[PBEsol, harmonic, on the crystal relaxed again in that] zircon-type LuVO₄ (I4₁/amd) (remark: without LO-TO splitting): maximum zone-center phonon frequency (no LO-TO splitting) = 906 cm^-1; vs experiment: highest zone-centre phonon = 901 cm⁻¹ (Raman)
[optB86b-vdW] strontium iron arsenide (SrFe₂As₂) (I4/mmm) (remark: without LO-TO splitting): maximum zone-center phonon frequency (no LO-TO splitting) = 293 cm^-1; vs experiment: highest zone-centre phonon = 264 cm⁻¹ (tetragonal ThCr2Si2 type, 300 K, polarized Raman scattering)
[r2SCANh] tetragonal Na3SbS4 (P-421c) (remark: without LO-TO splitting): maximum zone-center phonon frequency (no LO-TO splitting) = 400 cm^-1
[OFR2] chalcostibite CuSbS2 (Pnma) (remark: without LO-TO splitting): maximum zone-center phonon frequency (no LO-TO splitting) = 340 cm^-1; vs experiment: CuSbS2 (chalcostibite, Pnma): highest zone-centre phonon = 335 cm⁻¹ (film, Raman)